Computed values

* Al2AsP (P-4m2): r²SCAN atomic volume 21.7 Å³/atom
* α-Ti (P6$_{3}$/mmc, hexagonal), at a pressure of 6 GPa: MEAM (force field) atomic volume 16.8 Å³/atom [experiment: Ti (P63/mmc) at ambient pressure: volume = 17.66 Å³/atom (diffraction)]
* rhombohedral KNbO3 (R3m), +1% uniaxial strain along [0001]: GGA-PBEsol atomic volume 12.9 Å³/atom [experiment: unstrained KNbO3 (P4mm): volume = 12.98 Å³/atom (diffraction)]
* tetragonal AlGaP$_{2}$ (P$\bar{4}$m2, tetragonal): r²SCAN atomic volume 20.6 Å³/atom
* tetragonal B$_{2}$NAs (P$\bar{4}$m2, tetragonal), ε$_{biax}$ = -1% in the (001) plane: optB86b-vdW atomic volume 9.5 Å³/atom
* LaAl6 (Pm-3m): r²SCAN atomic volume 31.4 Å³/atom
* tetragonal ZnBeS$_{2}$ (P$\bar{4}$m2, tetragonal), +1% uniaxial strain parallel to [100]: GGA-PBEsol atomic volume 16.6 Å³/atom
* B2 HfRu (Pm-3m): PET-OMat-S (machine-learned potential) atomic volume 17.0 Å³/atom [experiment: volume = 16.77 Å³/atom (diffraction)]
* zinc-blende BeSe (F-43m): LDA atomic volume 16.4 Å³/atom
* wurtzite ZnO (P63mc), +1.5% uniaxial strain along [0001]: vdW-DF-cx atomic volume 12.0 Å³/atom [experiment: unstrained ZnO (P63mc): volume = 11.80 Å³/atom (diffraction)]
* NaAlSi (P4/nmm), -2% biaxial strain in the (001) plane: GGA-PBEsol atomic volume 19.9 Å³/atom [experiment: unstrained NaAlSi (P4/nmm): volume = 21.03 Å³/atom (diffraction)]
* tetragonal C$_{3}$Si$_{5}$ (P$\bar{4}$m2, tetragonal): GGA-PBEsol atomic volume 12.1 Å³/atom
* cubic antiperovskite SnCa$_{3}$N: GGA-PBEsol atomic volume 22.7 Å³/atom
* bct Sn (I4/mmm, tetragonal): GGA-PBE atomic volume 27.8 Å³/atom [experiment: volume = 29.51 Å³/atom (diffraction)]
* WAlN2 (P3m1): r2SCAN+SOC atomic volume 11.1 Å³/atom
* zinc-blende ZnSe (F-43m), at 1 GPa: PET-MAD-S 1.6 (machine-learned potential) atomic volume 22.4 Å³/atom [experiment: ZnSe (F-43m) at ambient pressure: volume = 22.55 Å³/atom (diffraction)]
* cubic Pb$_{3}$ScS$_{4}$ (Pm$\bar{3}$m, cubic): GGA-PBEsol atomic volume 23.8 Å³/atom
* trigonal GaYN$_{2}$ (P3m1, trigonal): LDA atomic volume 14.2 Å³/atom
* rock-salt LuS (Fm-3m): GGA-PBEsol atomic volume 18.7 Å³/atom [experiment: volume = 19.12 Å³/atom (diffraction)]
* cubic LaH$_{2}$, at a pressure of 5 GPa: r²SCAN atomic volume 14.1 Å³/atom [experiment: LaH2 (Fm-3m) at ambient pressure: volume = 15.09 Å³/atom (diffraction)]
* rock salt TiC: r²SCAN atomic volume 10.1 Å³/atom [experiment: volume = 10.13 Å³/atom (diffraction)]
* trigonal CuScS$_{2}$ (P3m1, trigonal): GGA-PBEsol atomic volume 17.6 Å³/atom [experiment: volume = 18.40 Å³/atom (diffraction)]
* tetragonal VZrN (P4/nmm, tetragonal): PET-OMAD-S (machine-learned potential) atomic volume 12.5 Å³/atom
* CdPdF6 (R-3): GGA-PBE atomic volume 14.9 Å³/atom [experiment: volume = 13.40 Å³/atom (diffraction)]